Simulation summary

CuLiP2Sr2 (Pmm2, orthorhombic), 1/1 SL / PBEsol / volume 21 Å³ per atom
LaPdAlGa (C2/m), 2 + 2 superlattice / PET-MAD-S 1.6 (machine-learned potential) / bulk modulus 72 GPa
SiTa (Pnma, orthorhombic) / SCAN / density of states within about 0.4 eV of the Fermi level 0.495 states/eV per atom
BCLi (P63/mmc, hexagonal) / SevenNet-l3i5 (machine-learned potential) / volume 8 Å³ per atom
CoNiSi2V2 (P-6m2, hexagonal), 1/1 SL / rSCAN / density of states within about 0.4 eV of the Fermi level 0.930 states/eV per atom
NNb2Zr (P4/nmm, tetragonal) / PBEsol+DMFT / largest lasting moment of a d shell in the paramagnet 0.144 μB / largest instantaneous moment of a d shell 1.734 μB / mass enhancement of the quasiparticles 1.100
Mo2Nb3Ta2 (R-3m, rhombohedral) / r²SCAN / density of states within about 0.4 eV of the Fermi level 0.937 states/eV per atom
CoGe2NiZr2 (P21/c, monoclinic), 2/2 SL / r²SCAN / density of states within about 0.4 eV of the Fermi level 0.605 states/eV per atom
A-type Lu2O3 (P-3m1, trigonal) / MACE-MPA-0 (machine-learned potential) / volume 13 Å³ per atom [expt.: Lu2O3 (I213): volume = 14.02 Å³/atom (diffraction)]
CsCu3KP2Rb (R3m, rhombohedral), 1/1 SL / HSE06 / calculated band gap 2.1 eV
Cr3Si-type Mo3Pt / LAK / calculated band gap 0.0 eV [expt.: band gap = 0 eV (A15, a metal, no gap)]
Ge2Nb2NiPt (P21/c, monoclinic), 2/2 SL / PBEsol / volume 15 Å³ per atom